Calculations on rhombohedral boron carbide with HSE06+D3 yield a C33 of 564 GPa, a C44 of 158 GPa and a C66 of 207 GPa.
Calculations on rocksalt silver chloride in #225 with DFT-HSE06 yield a C33 of 53.9 GPa, a C44 of 7.6 GPa and a C66 of 7.6 GPa. Experiment gives AgCl (Fm-3m) a C44 of 6.25 GPa (NaCl structure, single crystal, 298 K).
Calculations on iodargyrite (silver iodide) with HSEsol yield a C33 of 44.8 GPa, a C44 of 5.2 GPa and a C66 of 6.1 GPa. Experimentally, it has a C33 of 35.4 GPa (wurtzite, 298 K), a C44 of 3.7 GPa (wurtzite, 298 K) and a C66 of 3.99 GPa (wurtzite, 298 K).
With rVV10, we obtain for yttrium nickel borocarbide in #139 a C33 of 264 GPa, a C44 of 59.8 GPa and a C66 of 124 GPa. Experimentally, YNi2B2C (I4/mmm) has a C33 of 261 GPa (300 K, ultrasound), a C44 of 67 GPa (300 K, time of flight) and a C66 of 140 GPa (77 K, ultrasonic phase method).
With DFT-PBEsol, we obtain for tiemannite (mercury selenide) a C33 of 61.4 GPa, a C44 of 22.3 GPa and a C66 of 22.3 GPa. In the lab, HgSe (F-43m) shows a C44 of 23 GPa (single crystal).
Calculations on karrooite (magnesium dititanate) with DFT-HSE06 yield a C33 of 276 GPa, a C44 of 83.6 GPa and a C66 of 57.4 GPa.
With rev-vdW-DF2, we obtain for NaBrO3 in P213 a C33 of 61.4 GPa, a C44 of 16.9 GPa and a C66 of 16.9 GPa. Experimentally, NaBrO3 (P213) has a C44 of 15.1 GPa (single crystal, 298 K, ultrasonic).
Calculations on jadarite (NaLiHSiB3O8) with MS2 yield a C33 of 131 GPa, a C44 of 34.8 GPa and a C66 of 30.2 GPa.